rev-vdW-DF2 predicts that a nanosheet of ZrPtS2Te2 (space group #6) (2-layer slab) has a calculated band gap of 0.00 eV.

HSE06@PBE gives a (11-20) slab of rubidium hexafluoroarsenate(V) (space group #148) (film thickness 3.8 Å) a calculated band gap of 8.33 eV.

HSE06 hybrid DFT predicts that Tl2Te5 (space group I4/m) has a calculated band gap of 0.45 eV.

HSE06@PBE predicts that the (110) surface of zinc-blende AlAs (space group F-43m) (4.1 Å film) has a calculated band gap of 2.66 eV. Experiment gives bulk AlAs (zincblende, F-43m) a band gap of 2.15 eV (298 K).

DFT (PBEsol) predicts that the half-Heusler yttrium platinum bismuth (110) surface (film thickness 7.2 Å) has a calculated band gap of 0.00 eV.

DFT (PBE) gives Ga4AlP5 (space group Imm2) a calculated band gap of 1.63 eV.

HSE06 hybrid DFT predicts that BiBr (space group C2/m) has a calculated band gap of 1.13 eV.

DFT (PBEsol) gives the Be2GaTi3 (10-10) surface (space group #164) (film thickness 14.6 Å) a calculated band gap of 0.00 eV.

HSE06 hybrid DFT predicts that the perovskite barium zirconium trisulfide (100) surface (film thickness 10.8 Å) has a calculated band gap of 1.83 eV. In experiments on bulk BaZrS3 (Pnma), the band gap is 1.94 eV (powder).

r²SCAN+D3(BJ) predicts that the (001) surface of Mg2Ag (space group I4/mmm) (10.1 Å film) has a calculated band gap of 0.00 eV.

RPBE predicts that a thin (10-10)-oriented layer of LiAuSn (slab thickness of about 8 Å) has a calculated band gap of 0.00 eV.

PBE0@PBE gives the tetragonal silicon(IV) sulfide (110) surface (film thickness 5.7 Å) a calculated band gap of 3.93 eV.

PBE+D3(BJ) gives paraguanajuatite (bismuth triselenide) (remark: doubtful: the gap is so narrow that the bands may be crossed or inverted) a calculated band gap of 0.12 eV. When Bi2Se3 (R-3m) is measured, the band gap is 0.28 eV (tetradymite type).

DFT (PBEsol) gives the rock salt hafnium monocarbide (001) surface (film thickness 20.9 Å) a calculated band gap of 0.00 eV.

rev-vdW-DF2 gives a nanosheet of HfSTe (space group #156) (4-layer slab) a calculated band gap of 0.00 eV.

HSE06+D4 predicts that a nanosheet of gamma-gallium(II) selenide (space group #160) (3-layer slab) has a calculated band gap of 2.06 eV. In experiments on GaSe (R3m), the band gap is 2.3 eV (film, doped, 3 layers, 77 K, Scanning tunnelling spectroscopy).

PBE0@PBE gives the (0001) surface of InGaO3 (space group R-3) (19.1 Å film) a calculated band gap of 3.73 eV. Experimentally, bulk InGaO3 (β-Ga2O3 type, C2/m) has a band gap of 3.3 eV (approximate).

LAK predicts that the cristobalite-type germanium oxide (001) surface (space group #92) (film thickness 7.3 Å) has a calculated band gap of 2.63 eV. In the lab, bulk GeO2 (rutile, P42/mnm) shows a band gap of 4.68 eV (10 K, optical absorption).

revTPSS gives the rosiaite-type calcium metaantimonate (11-20) surface (film thickness 7.9 Å) a calculated band gap of 1.94 eV. Experiment gives bulk CaSb2O6 (P-31m) a band gap of 5.0 eV (powder, optical).

DFT (PBE) predicts that the lanthanum orthotantalate (010) surface (space group #36) (film thickness 7.5 Å) has a calculated band gap of 3.31 eV.

DFT-LDA predicts that BaSrPI (space group #160) has a calculated band gap of 1.27 eV.

DFT-LDA gives the (0001) surface of hexagonal-diamond Ge (space group P63/mmc) (16.5 Å film, hydrogen-capped) a calculated band gap of 0.00 eV.

HSE06@PBE gives hexagonal Li3P (space group P63/mmc) a calculated band gap of 1.39 eV.

DFT (PBEsol) predicts that the CaAl2Ge2 (10-11) surface (space group #164) (film thickness 9.7 Å) has a calculated band gap of 0.00 eV.

DFT (PBE) predicts that a thin (11-20)-oriented layer of lithium selenogallate (~8 Å thick, indexed on the ordered crystal's axes) has a calculated band gap of 1.35 eV.

HSE06@PBE gives dirubidium trisulfide (space group #36) a calculated band gap of 2.32 eV.

r2SCAN meta-GGA predicts that the (110) surface of GeSiO4 (space group I41md) (4.3 Å film) has a calculated band gap of 3.68 eV.

RPBE gives the (110) surface of CuCoAl2 (space group P4/mmm) (4.0 Å film) a calculated band gap of 0.00 eV.

WC predicts that Pt3Cu (space group Pmmm) has a calculated band gap of 0.00 eV.

HSE06@PBE predicts that a nanosheet of 3R-indium(II) selenide (3-layer slab) has a calculated band gap of 1.31 eV. When InSe (R3m) is measured, the band gap is 1.39 eV (nanostructure, 7 layers, 300 K, Photoluminescence).

DFT-LDA predicts that the vanadia (010) surface (space group #59) (film thickness 5.8 Å) has a calculated band gap of 1.06 eV. Experimentally, bulk V2O5 (orthorhombic layered (Pmmn)) has an optical gap of 2.38 eV (optical reflectance).

DFT (PBEsol) predicts that gallium orthoniobate (space group #65) has a calculated band gap of 1.57 eV.